Crystal  Symmetry  Case  Theory  Volume [Å3/atom]  lab value
ordered LiIn0.5Ga0.5Se2  I-4, No. 82  at 4.5 GPa  PBEsol  22.1  -
ordered Mg0.5Hg0.5S  Pmc2_1, No. 26  -  r2SCAN  24.3  -
CuRbS  I4/mmm, No. 139  relaxed from I4/mmm  PET-OMAD-S+D3(BJ) (machine-learned potential)  29.0  -
GaIn3N2SbAs  Cm, No. 8  -  r2SCAN  21.0  -
Ti4C3  C2/m, No. 12  -  r2SCAN  11.5  -
MgRbSbCl6  P312, No. 149  -  PET-OMat-S (machine-learned potential)  32.8  -
Tl3SrBa2S3Cl3  Cm, No. 8  -  LDA  30.1  -
ScAgCd2  Fm-3m  -  SevenNet-l3i5 (machine-learned potential)  20.3  -
Pd3Te2  R32, No. 155  -  PET-OMat-S (machine-learned potential)  21.9  -
ZrCs2F6  P-3m1, No. 164  -  PBEsol  19.3  volume 19.81 Å³/atom (diffraction)
Lu2S2Te  Immm, No. 71  -  PET-OMAD-S (machine-learned potential)  27.6  -
Ga2ZnCu3  P4/mmm, No. 123  -  r2SCAN  13.0  -
CeSH  P6_3/mmc, No. 194  -  HSE06  17.2  -
rock-salt NaBr  Fm-3m, No. 225  at 6 GPa  PBEsol  21.8  NaBr (Fm-3m) at ambient pressure: volume 26.64 Å³/atom (diffraction)
Sn2CdPbSe4  P2/m, No. 10  under uniaxial strain of +1.5% in the [100] direction  GAM  30.0  -
fluorite CdF2  -  -  AFQMC  13.0  volume 13.03 Å³/atom (diffraction)
AgYSrSe3  Cmcm, No. 63  -  r2SCAN  25.8  -
BaNi3Zn2  P6/mmm  -  r2SCAN  16.2  -
Al3W8B  P422, No. 89  -  PBEsol  14.4  -
GaHg2AuS4  I-42m, No. 121  -  r2SCAN+D3(BJ)+SOC  23.0  -
Fe3GaAl2  P4/mmm  -3.6% biaxial strain in the (001) plane  AM05  11.2  -
In2PtLi  Fm-3m, No. 225  -  PBEsol  17.3  -
Sc2N  P63mc  +3.6% biaxial strain in the (11-20) plane  PBEsol  16.6  -
TiHf2SiC4  P3m1, No. 156  at 2 GPa  SevenNet-l3i5 (machine-learned potential)  13.6  -